Simulation summary

Li₂PtSi (space group F-43m) by r2SCAN => modulus of rigidity 52 GPa, Young's modulus of elasticity 134 GPa
BaNb₂O₆ (space group C2/m) by r2SCAN => average surface energy of the equilibrium crystal shape 0.66 J/m^2, dominant facet family's share of the equilibrium crystal shape (ECS) area 32 %, equilibrium morphology flatness 1, degree of elongation of the equilibrium particle shape 1.28, equilibrium crystal shape (ECS) sphericity Ψ 0.92, formation energy E_f of 5 nm NPs -2.999 eV/atom
Pb₂Ru₂O₇ (space group Fd-3m) by r2SCAN (remark: the crystal is unstable) => O₂ release energy -0.69 eV per molecule
Y3O4 (space group Cmcm) by r2SCAN => modulus of rigidity 78 GPa, Young's modulus of elasticity 202 GPa
ordered Hf₀.₇₅Zr₀.₂₅C (space group R-3m) by r2SCAN => net spin moment 0.00 μB per atom
BeCO3 (space group R-3) by r²SCAN+rVV10 => calculated bandgap 6.24 eV
Li₂SnO₃ (space group C2/m) by r2SCAN => net spin moment 0.00 μB per atom
CaFeMoSb₂(PO₄)₆ (space group R3) by r²SCAN+U => formation energy with respect to competing phases -1 meV per atom
K₂Y₂S₃ (space group R-3m) by optB86b-vdW => net spin moment 0.00 μB per atom
CuIn2VSe4 (space group C2) by r2SCAN => clamped-ion permittivity ε∞ computed with the r2SCAN functional 13.10
WPN (space group P-6m2), (10-13) slab by r2SCAN => surface energy per unit area 1.84 J/m^2
orthorhombic Bi2Se3 (space group Pnma) by r²SCAN+rVV10 => calculated bandgap 1.21 eV [expt.: Bi2Se3 (tetradymite, R-3m): band gap 0.27 eV (298 K)]
Ti33N40 (space group P-1) by r2SCAN => mass density 4.83 g/cm³, formation energy with respect to competing phases 27 meV per atom, cohesive energy of the solid 6.51 eV/atom, DOS at the Fermi level 0.27 per eV per atom
WSi (space group P4/mmm) by r2SCAN => bulk elastic modulus 257 GPa
NaFe₂SbO₄(SO₄)₂ (space group P-1) by r²SCAN+rVV10 => maximum local moment m_max 3.87 Bohr magnetons, saturation magnetisation μ_0M_s 0.00 T, ferromagnetic stabilization energy relative to the lowest competing magnetic order -30 meV per magnetic atom
ReC12As3N12F32 (space group P1) by r2SCAN => modulus of rigidity 3 GPa, Young's modulus of elasticity 8 GPa
LaYI₂Cl₄ (space group Amm2) by r²SCAN+U, at the ground state's structure => estimated energy separation from the Ce³⁺ 5d state to the conduction band minimum 0.34 eV
ZnMnF₄ (space group P2₁/c) by r²SCAN+U => ΔEf -2.75 eV/atom
NbAs (space group P-6m2) by r2SCAN => mass density 7.92 g/cm³, formation energy with respect to competing phases 6 meV per atom, cohesive energy of the solid 5.44 eV/atom, DOS at the Fermi level 0.18 per eV per atom [expt.: NbAs (tetragonal, I41md): density 7.93 g/cm³]
KAg₂SbS₄ (space group I-42m), (301) slab by r²SCAN+rVV10 (remark: perhaps lowered by a distortion) => surface energy per unit area 0.38 J/m^2
Mo₂Tc₂C₃ (space group P-6m2), (0001) slab by r2SCAN => surface energy per unit area 3.29 J/m^2
SrAgCuSiTe₄ (space group I-4), interstitial H (Hᵢ) by the study of a defect (r²SCAN, against HSE06's band edges) => formation energy of the defect with the Fermi level at mid-gap, under growth conditions that favour it 1.28 eV
orthorhombic Ag2SO4 (space group Fddd) by HSE06 => calculated minimum direct energy gap 3.29 eV, calculated energy gap including spin-orbit interaction 3.08 eV, mass density 5.21 g/cm³, formation energy with respect to competing phases -53 meV per atom [expt.: band gap 3.86 eV (orthorhombic, powder, 300 K, UV-vis-NIR diffuse reflectance), density 5.45 g/cm³ (orthorhombic)]
Cs₂Sn₂W₃O₁₂ (space group P2₁3) by HSE06 => calculated minimum direct energy gap 4.72 eV, calculated energy gap including spin-orbit interaction 4.56 eV